Computed values

| Compound | Symmetry | Case | Method | Remark | Result | observed |
|---|---|---|---|---|---|---|
| K2VI3F | Immm, No. 71 | - | r²SCAN | without LO-TO splitting | highest optical phonon frequency at Γ 334 1/cm | - |
| TiPtO4 | I41md | - | SevenNet-l3i5 (machine-learned potential) | - | heat of formation -1.73 eV/atom | - |
| MgZrN2 (magnesium zirconium nitride) | R-3m, No. 166 | biaxially strained by +2% in the (0001) plane | LC-ωPBE | - | calculated minimum vertical band gap 8.196 eV | - |
| Ti4V2C3 (titanium vanadium carbide) | P31m, No. 157 | - | SCAN | - | cell volume per atom 12.2 Å^3/atom | - |
| L12 TiAl3 | Pm-3m | -0.5% uniaxial strain along [110] | vdW-DF3-opt1 | - | density of states N(E) averaged over approximately EF ± 0.2 eV 0.586 states/eV per atom; average Fermi velocity 5.192 10⁵ m/s; strain energy Es 0.225 meV atom⁻¹; uniaxial stress (+ tensile, − compressive) -0.961 GPa | - |
| CaCuBiTe3 (calcium copper bismuth telluride) | P21/m, No. 11 | - | r²SCAN | doubtful | harmonic mean of the directional hole effective masses 0.737 m₀ | - |
| Co4P4Se3S | R3 | - | optPBE-vdW | - | heat of formation -0.46 eV/atom | - |
| Cu2SnTe3 | Imm2 | - | PET-OMat-S (machine-learned potential) | - | lowest Γ-point phonon frequency excluding acoustic modes (imaginary reported as negative) 42.51 1/cm | - |
| silver aluminum selenide | P-4m2, No. 115 | biaxially strained by +2.4% in the (001) plane | LDA | - | cell volume per atom 24.2 Å^3/atom | unstrained AgAlSe2 (I-42d): volume 23.83 Å³/atom (diffraction) |
| ordered In0.6Al0.4As0.8Sb0.2 | R3m, No. 160 | - | GGA-PBEsol | - | heat of formation -0.21 eV/atom | - |
| CsLuSe2 (cesium lutetium selenide) | P-3m1, No. 164 | - | PET-OMat-S (machine-learned potential) | - | heat of formation -1.66 eV/atom | - |
| TiWC (titanium tungsten carbide) | I41md, No. 109 | - | GGA-PBEsol | - | stiffness matrix element C33 301.7 GPa; stiffness matrix element C44 122.5 GPa; Voigt-Reuss-Hill Poisson ratio ν_VRH 0.289; vL (polycrystal) 6.028 km s⁻¹; transverse wave speed cT in a polycrystalline solid 3.282 km s⁻¹; ΘD (elastic) 472.2 K | - |